Crystal & Symmetry & System & experimental value & Method & Atomic volume [Å³ per atom] \\
\hline
Co2Si & P63/mmc & at 6 GPa & Co2Si (Pnma) at ambient pressure: volume 10.89 Å³/atom (diffraction) & DFT (r2SCAN) & 10.1 \\
BaAl2SnO6 & P4/mmm & - & - & DFT (PBE) & 11.1 \\